## niobium diselenide, 2D form, ε_biax = -0.75% in plane
GFN1-xTB (tight binding) results
DOS near E_F (about ±0.2 eV): 1.618 states/eV per atom
strain energy E_s: 0.581 meV per atom
mean in-plane 2D stress (positive = tensile): -0.341 N/m

## NiCoO2 (space group R-3m, rhombohedral), lattice parameters set to PtCoO2 values
DFT (PBE) results
magnetization M: 0.2 μB/atom

## Pb2SnTiO6 (space group R3m, rhombohedral), ε_[0001] = -1.6%, uniaxial
DFT (PBE) results
volume per atom: 13 Å³/atom

## Zr2O3S (space group Pmm2, orthorhombic), biaxially strained by +1% in the (001) plane
DFT (PBE) results
strain energy E_s: 2.004 meV per atom
average in-plane stress (tensile positive): 1.998 GPa

## Cu3Zn2O5 (space group R-3m, rhombohedral)
MACE-MPA-0 (machine-learned potential) results
E_form: -0.9 eV atom⁻¹

## ZrNb2N3 (space group P-3m1, trigonal)
DFT (PBE) results
E_form: -1.2 eV atom⁻¹

## WMoSe4 (space group P-3m1)
LDA (VWN) results
calculated direct band gap: 1.329 eV
expt.: WMoSe4 (alloy, P63/mmc): smallest direct gap = 1.56 eV (optical absorption at room temperature)

## Ta2NbN3 (space group Imm2), +3.6% uniaxial strain along [001]
DFT (PBEsol) results
DOS near E_F (about ±0.4 eV): 0.088 states/eV per atom
strain energy E_s: 23.12 meV per atom
uniaxial stress σ (positive in tension): 19.38 GPa

## Co2Sn3O8 (space group R-3m, rhombohedral)
PBE+U results
lattice parameter a: 6.035 angstrom
unit-cell edge length c: 16.43 angstrom

## Cu2InGaO4 (space group P-3m1, trigonal), ε_[1-100] = +2.4%, uniaxial
PBEsol+U results
strain energy E_s: 2.868 meV per atom
uniaxial stress σ (positive in tension): 3.052 GPa

## WZrS4 (space group P-6m2, hexagonal)
GFN1-xTB (tight binding) results
remark: doubtful: it relaxed to a cell whose proportions differ from the given one's by over 8%
modulus of rigidity (Hill average): 24.34 GPa
VRH Young's modulus: 64.09 GPa
C11: 148.7 GPa
C12: 57.84 GPa
C13: 18.47 GPa

## InGaTe2, 2D form
PBE0@PBE results
calculated direct band gap: 2.709 eV